First-principles data

We ran DFT (PBE) on GeHgTe₂ (R-3m, no. 166) and found that its θD from the mean sound velocity is 171.7 K.
We ran vdW-DF on InGaTe₂ (I222, no. 23) and found that its volume is 34.7 Å³/atom.
We ran DFT (PBE) on hcp Sc (P63/mmc) (at 3 GPa) and found that its lattice constant a is 3.267 Å, its c-axis length is 5.069 Å, its crystallographic density Dx is 3.187 g/cm³, its ⟨dNN⟩ is 3.159 Å, its minimum first-shell distance around Sc is 3.159 Å and its maximum first-shell Sc–neighbour separation r_max is 3.267 Å. Measurements on Sc (hcp, P63/mmc) at ambient pressure find a = 3.308, c = 5.265 Å (293 K). Measurements on Sc (α, P63/mmc) at ambient pressure find a density of 2.989 g/cm³ (273 K).
We ran r²SCAN+rVV10 on In₂SeS (Pnma, no. 62) (remark: doubtful: it includes the strain energy of another functional's geometry) and found that its energy relative to the Pm ordering is 0.584 meV/atom.
When NaPt2 (Fd-3m) (on the lattice of NaAg2) is calculated with r2SCAN meta-GGA (remark: without LO-TO splitting), the highest Γ-point phonon frequency is 156 1/cm.
When CoCu₃ (Cmmm, no. 65) is calculated with vdW-DF-C09, the electronic density of states near the Fermi level (within about 0.2 eV) is 0.713 states/eV per atom, the ⟨vF⟩ is 3.872 10⁵ m/s, the spin polarization near EF is -51.43 % and the max. atomic spin moment ms is 1.479 μB.
We ran PBE+D4 on ZnSiN2 (P-6m2) and found that its volume is 11.5 Å³/atom.
We ran SevenNet-0 (machine-learned potential) on VMnZnAl₉ (P-6m2, no. 187) (remark: without LO-TO splitting) and found that its highest Γ-point phonon frequency is 356 1/cm.
When WHfC₂ (R-3m, no. 166) is calculated with DFT (PBEsol), the theoretical band gap is 0.00 eV.
When Zn6WTeN8 (Pm) (+2.4% uniaxial strain along [001]) is calculated with SevenNet-l3i5 (machine-learned potential), the strain energy per atom is 3.375 meV/atom and the σ (uniaxial, tension positive) is 3.553 GPa.
We ran DFT (PBEsol) on W (+2% biaxial strain in the (001) plane) and found that its crystallographic density Dx is 18.96 g/cm³, its ⟨dNN⟩ is 2.756 Å, its minimum first-shell distance around W is 2.756 Å, its maximum first-shell W–neighbour separation r_max is 2.756 Å and its strain along the (001) plane normal is -1.579 %. In experiments on unstrained W (cubic, Im-3m), the density is 19.3 g/cm³.
When Pb₂Zn₂STe₃ (Pm, no. 6) is calculated with DFT (PBEsol), the crystallographic density Dx is 6.852 g/cm³, the ⟨dNN⟩ is 2.637 Å, the lattice constant a is 7.295 Å, the lattice parameter b is 4.222 Å, the c-axis length is 7.554 Å and the β (conventional cell) is 90.45 deg.
We ran LAK on TaNbC2 (R-3m) and found that its electronic density of states near the Fermi level (within about 0.2 eV) is 0.318 states/eV per atom and its ⟨vF⟩ is 7.794 10⁵ m/s.
When B20 RuSi is calculated with AM05, the theoretical smallest valence-to-conduction band gap at the same k-point is 0.311 eV. In experiments on it, the band gap is 0.31 eV (activated resistivity).
We ran r2SCAN meta-GGA on FePdNi2 (R3m) and found that its magnetic moment per atom is 1.18 μ_B/atom.
We ran r2SCAN meta-GGA on C15 MgZn₂ (-3% biaxial strain in the (001) plane) and found that its crystallographic density Dx is 5.548 g/cm³, its ⟨dNN⟩ is 2.643 Å, its minimum first-shell distance around Zn is 2.494 Å, its maximum first-shell Zn–neighbour separation r_max is 2.567 Å and its strain along the (001) plane normal is 2.632 %. Experiment gives unstrained MgZn2 (η', distorted Ni2In (B8_2) type, P21/m) a density of 4.34 g/cm³ (density from lattice constants, precipitate in Al-Zn-Mg alloy, electron diffraction).